DFT results

Calculations on Cd$_2$Se$_3$Te$_2$Zn$_3$ in No. 160 ((11$\bar{2}$0)-plane biaxial strain: -1%) with PET-OMat-S (machine-learned potential) yield a volume of 28.1 A^3/atom. With DFT-PBEsol, we obtain for BO$_2$SeY in No. 36 a volume of 19.1 A^3/atom. Calculations on Cd$_3$MgSeTe$_3$ in No. 156 ([11$\bar{2}$0] axis strained uniaxially by +1.5%) with LAK yield a volume of 35.2 A^3/atom. With DFT (r2SCAN), we obtain for AsCa$_3$I$_2$MgP in No. 6 a volume of 29.5 A^3/atom. With PET-MAD-S 1.6 (machine-learned potential), we obtain for fluorite CaF$_2$ a volume of 13.5 A^3/atom. Measurements on it find a volume of 13.59 Å³/atom (diffraction). Calculations on AlCa$_2$GeP in No. 11 with DFT (r2SCAN) yield a volume of 23.8 A^3/atom. With hybrid DFT (HSE06), we obtain for the Y-Ni compound YNi in No. 63 (remark: doubtful: it relaxed to a cell whose proportions differ from the given one's by over 8%) a volume of 20.0 A^3/atom. Experimentally, YNi (Pnma) has a volume of 20.34 Å³/atom (diffraction). With MACE-MPA-0 (machine-learned potential), we obtain for BrHOSr in No. 156 a volume of 20.6 A^3/atom. Calculations on CsNaCdSnS4 in I-4 with DFT-PBEsol yield a volume of 28.1 A^3/atom. Calculations on the Ba-Cu-Sn compound BaCuSn in No. 129 with DFT-PBEsol yield a volume of 27.6 A^3/atom. With hybrid DFT (HSE06), we obtain for AsPTa$_2$ in No. 44 a volume of 16.4 A^3/atom. With r²SCAN+rVV10, we obtain for Pd3In in Pm-3m a volume of 15.9 A^3/atom. With r²SCAN+D3(BJ), we obtain for cinnabar (HgS) ((0001)-plane biaxial strain: +1%) a volume of 24.5 A^3/atom. Measurements on unstrained HgS (P3221) find a volume of 23.55 Å³/atom (diffraction). With DFT-PBEsol, we obtain for AlCdSbSe in No. 160 ((0001)-plane biaxial strain: -2.4%) a volume of 27.6 A^3/atom. With HSEsol, we obtain for the Ba-Cu-Ag compound Ba$_4$CuAg$_7$ in No. 42 a volume of 28.5 A^3/atom. Calculations on RhAsSe in P213 (at 20 GPa) with PET-OMAD-S (machine-learned potential) yield a volume of 15.5 A^3/atom.